crystal  symmetry  case  functional  remark  result  lab value
SiO2  Cc  -  GGA-PBEsol  -  minimum distance from Si to its nearest neighbors 1.612 Å; longest center-to-vertex distance in the Si coordination polyhedron 1.621 Å  -
AlBAs2  Cm, #8  -  GGA-PBEsol  -  mean atomic volume 18.8 A^3/atom  -
BaFCl  P4/nmm, #129  -  MS2  -  theoretical minimum direct band gap 5.796 eV  -
InHg3O2  Pmma, #51  -  GGA-PBE  -  DOS near EF (about ±0.4 eV) 0.272 states/eV per atom  -
Y2CuO4  I4/mmm, #139  on the lattice of Pr2CuO4  WC  doubtful  DOS near EF (about ±0.2 eV) 0.104 states/eV per atom  -
GaAl2N3  P3m1, #156  +3% uniaxial strain along [0001], other dimensions held  r2SCAN+D3(BJ)  doubtful  hole conductivity effective mass (directional harmonic mean) 0.569 m0  -
Ca2CrReO6  Fm-3m  -  revTPSS  doubtful  DOS near EF (about ±0.2 eV) 0.227 states/eV per atom; spin polarization near the Fermi level -99.99 %; maximum site-projected spin moment 2.360 Bohr magnetons  -
YTi2TaO8  I-4m2, #119  -  r2SCAN+rVV10  -  theoretical minimum direct band gap 3.107 eV  -
PbZnSiS4  R3m, #160  at 6 GPa  optB88-vdW  -  mean atomic volume 20.6 A^3/atom  -
α-quartz BeF2  P3121  -  revPBE  -  theoretical minimum direct band gap 8.946 eV  -
K2NiF4-type strontium orthostannate  I4/mmm, #139  +1.6% biaxial strain in the (110) plane, other dimensions held  HSE06@PBE  -  theoretical bandgap 4.18 eV  unstrained Sr2SnO4 (Cmce): optical gap = 4.6 eV (roughly, at an unstated temperature, by optical absorption)
MoSSe  P-6m2, #187  -  GFN1-xTB (tight binding)  doubtful: it relaxed to a cell whose proportions differ from the given one's by over 8%  mean atomic volume 19.0 A^3/atom  -
Ga3Al2InN3P3  P31m, #157  -  PET-MAD-S 1.6 (machine-learned potential)  -  polycrystalline shear modulus in the Voigt-Reuss-Hill approximation 63.13 GPa; E_Hill 160.3 GPa; single-crystal elastic constant C11 202.5 GPa; single-crystal elastic constant C12 69.84 GPa; single-crystal elastic constant C13 63.89 GPa; single-crystal elastic constant C33 244.9 GPa  -
Sc2YAlN4  C2/m, #12  on the lattice of Sc2InAlN4  DFT-LDA  doubtful: the gap is so narrow that the bands may be crossed or inverted  theoretical minimum direct band gap 0.892 eV  -
Cr4CN3  Pmmm, #47  -  MACE-MPA-0 (machine-learned potential)  without LO-TO splitting  highest optical phonon frequency at Γ 527 1/cm  -
ScInSnSiO7  P1  -  HSE06 hybrid DFT  -  theoretical bandgap 4.59 eV  -
SnPtS3Se  P3m1, #156  +1.6% biaxial strain in the (0001) plane, other dimensions held  GW (G0W0 from PBE)  -  theoretical bandgap 0.89 eV  -
ordered GeS0.5Te0.5  Cm, #8  -  GW (G0W0 from PBE)  -  theoretical bandgap 0.43 eV  -
ordered VTa0.5Nb0.5O4  Pm, #6  no spin  DFT-LDA  -  cell parameter a 4.654 Å; b lattice parameter 2.876 Å; c-axis lattice parameter 9.384 Å; crystallographic density Dx 6.659 g/cm^3; average nearest-neighbor distance 1.925 Å  -
Cs2NaPb3I9  P-3m1, #164  -  HSE06 hybrid DFT  -  theoretical minimum direct band gap 2.011 eV  -
Cu3Au-type Pt3Zn  -  -  GGA-PBE  -  Fermi velocity averaged over the Fermi surface 4.541 10⁵ m/s  -
ScMoGa2  Pmm2, #25  -1% biaxial strain in the (001) plane  GGA-PBEsol  -  DOS near EF (about ±0.2 eV) 0.729 states/eV per atom; Fermi velocity averaged over the Fermi surface 3.084 10⁵ m/s; elastic strain energy 2.531 meV/atom; mean in-plane stress σ∥ (positive = tensile) -2.214 GPa  -
ordered Mg0.5Zn0.5Sc2O4  F-43m, #216  +2.4% uniaxial strain along [001]  SevenNet-l3i5 (machine-learned potential)  -  mean atomic volume 12.3 A^3/atom  -
Tl3GeF7  P4/mbm  -0.8% biaxial strain in the (001) plane  SCAN  -  theoretical minimum direct band gap 3.865 eV  -
TiPtAl2  Pmn2_1, #31  -  PET-OMat-S (machine-learned potential)  -  frequency of the lowest Γ-point optical mode (negative values denote imaginary frequencies) 67.64 1/cm  -
beta-tin  I4_1/amd, #141  -  GGA-PBEsol  without LO-TO splitting  highest optical phonon frequency at Γ 131 1/cm  highest zone-centre phonon = 132.5 cm⁻¹ (β-Sn, Γ5 mode, neutron scattering)
TaNbCN  P3m1, #156  +1% uniaxial strain along [1-100]  GGA-PBE  -  average transverse strain -0.218 %  -
STO  P4mm, #99  +1.6% biaxial strain in the (001) plane  MACE-MPA-0 (machine-learned potential)  doubtful: the cell's symmetry or starting geometry may have kept it from a lower structure; without LO-TO splitting  highest optical phonon frequency at Γ 501 1/cm  unstrained SrTiO3 (cubic perovskite, Pm-3m): highest zone-centre phonon = 546 cm⁻¹ (earlier experimental reports)
FeGa2Te4  P-42m, #111  -1% biaxial strain in the (001) plane  DFT-LDA  -  theoretical bandgap 0.00 eV  -
ordered Sn0.25Si0.75  P3m1, #156  -  TPSS  doubtful: the gap is so narrow that the bands may be crossed or inverted  theoretical minimum direct band gap 0.152 eV  -
galena (lead(II) sulfide)  Fm-3m, #225  -  revTPSS  -  mean atomic volume 26.3 A^3/atom  volume = 25.98 Å³/atom (200 K, diffraction)
ordered Ga0.75Al0.25N  P-43m, #215  +1.6% biaxial strain in the (001) plane  HSE06@PBE  -  theoretical bandgap 3.43 eV  Ga0.75Al0.25N (alloy, amorphous): optical gap = 4.1 eV (film, from transmission cutoff near 300 nm, UV-visible transmission)